DFT results

With r2SCAN, we obtain for KBa3SiS3 (I-43m) a mean atomic volume of 33.1 Å³/atom.
Calculations on NiFe2Si2O8 (P2_1/c) with r2SCAN+U yield a mean atomic volume of 10.8 Å³/atom.
Calculations on the platinum molybdenum oxide PtMo2O8 (Pnnm) with HSEsol yield a mean atomic volume of 15.9 Å³/atom.
Experiment gives Sr2Nb2O7 (Cmc21) a volume of 13.58 Å³/atom (diffraction). Calculations on the strontium niobium oxide Sr2Nb2O7 (Fd-3m) with r2SCAN yield a mean atomic volume of 13.7 Å³/atom.
Experiment gives LaVO3 (Pnma) a volume of 12.11 Å³/atom (diffraction). Calculations on orthorhombic LaVO3 with r2SCAN yield a mean atomic volume of 12.1 Å³/atom.
Calculations on HAsO3 (P1) with r2SCAN+D4 yield a mean atomic volume of 9.3 Å³/atom.
With r2SCAN+rVV10, we obtain for HfSe (I41md) a mean atomic volume of 19.2 Å³/atom.
In the lab, Cs2MnSe2 (Ibam) shows a volume of 36.33 Å³/atom (diffraction). Calculations on the cesium manganese selenide Cs2MnSe2 (P4_2/m) with r2SCAN+rVV10 yield a mean atomic volume of 45.0 Å³/atom.
With r2SCAN, we obtain for LiTa6Nb12C15S6 (P-31m) a mean atomic volume of 12.9 Å³/atom.
Experimentally, VNi3 (I4/mmm) has a volume of 11.31 Å³/atom (diffraction). Calculations on D022 VNi3 with r2SCAN yield a mean atomic volume of 10.8 Å³/atom.
Calculations on MgNiPt4Zn4 (P21/m) with r2SCAN yield a mean atomic volume of 13.9 Å³/atom.
Measurements on HoMnO3 (P63cm) find a volume of 12.43 Å³/atom (diffraction). Calculations on orthorhombic HoMnO3 with r2SCAN+U yield a mean atomic volume of 11.2 Å³/atom.
Calculations on Ni3Ga3Ge2 (R3m) with r2SCAN yield a mean atomic volume of 14.2 Å³/atom.
Calculations on the radium molybdenum oxide Ra3Mo2O9 (R-3m) with r2SCAN+U yield a mean atomic volume of 15.0 Å³/atom.
With r2SCAN, we obtain for Cs4BaCaH8 (P4/nmm) a mean atomic volume of 24.9 Å³/atom.
Calculations on the magnesium nickel rhodium oxide Mg17Ni18RhO36 (P-1) with r2SCAN+U yield a mean atomic volume of 9.2 Å³/atom.
With r2SCAN, we obtain for IrSiAsP (P2_1/c) a mean atomic volume of 16.7 Å³/atom.
With PBEsol, we obtain for Ge3Nb14N12 (P-6m2) a mean atomic volume of 11.5 Å³/atom.
Calculations on VMn3Co4 intermetallic (Im-3m) with r2SCAN yield a mean atomic volume of 11.9 Å³/atom.
Calculations on CaPb2O2Br2 (C2/m) with r2SCAN+rVV10 yield a mean atomic volume of 23.8 Å³/atom.
With r2SCAN+rVV10, we obtain for the cesium gallium fluoride CsGa3F8 (P4/nmm) a mean atomic volume of 14.8 Å³/atom.
Calculations on KSi2Se4 (C2/m) with r2SCAN+rVV10 yield a mean atomic volume of 29.9 Å³/atom.
Calculations on the thulium aluminum oxide Tm3AlO6 (R-3) with r2SCAN yield a mean atomic volume of 12.4 Å³/atom.
Calculations on the sodium tin phosphide NaSnP (P-3m1) with r2SCAN+rVV10 yield a mean atomic volume of 25.2 Å³/atom.
Calculations on the lanthanum tungsten oxide La6WO12 (R-3) with HSE06 yield a mean atomic volume of 15.9 Å³/atom.
With HSE06, we obtain for Ga23Ge2As12P11 (P3m1) (no spin) a mean atomic volume of 21.8 Å³/atom.
With r2SCAN, we obtain for Zr3Mn2Ge3 (Cmcm) a mean atomic volume of 17.6 Å³/atom.
Calculations on CaMgTeSe (R3m) with r2SCAN+rVV10 yield a mean atomic volume of 25.9 Å³/atom.
With r2SCAN, we obtain for LiIrPd3CdZn2 (Cmme) a mean atomic volume of 14.3 Å³/atom.
With HSE06, we obtain for the calcium magnesium vanadium oxide Ca5Mg4V6O24 (C2) a mean atomic volume of 13.0 Å³/atom.
Calculations on Li6InN3 (P-1) with r2SCAN yield a mean atomic volume of 9.7 Å³/atom.
Calculations on the lanthanum gallium selenide La2GaSe (Cmcm) with PBEsol yield a mean atomic volume of 27.5 Å³/atom.